Computed values

According to LDA, GeK4P4S12 in C2/c has a ΔE_f of -0.69 eV atom⁻¹.
When CaTe (Fm-3m) is measured, the formation enthalpy is -263.6 kJ/mol (B1, 298.15 K). At the PBE+D3 level, B1 CaTe shows a ΔE_f of -1.70 eV atom⁻¹.
According to OFR2, IrSe2 in Pnma has a ΔE_f of -0.39 eV atom⁻¹.
As measured, La2S3 (Pnma) has a formation enthalpy of -1184 kJ/mol. At the HSE06+D3 level, alpha-La2S3 shows a ΔE_f of -2.55 eV atom⁻¹.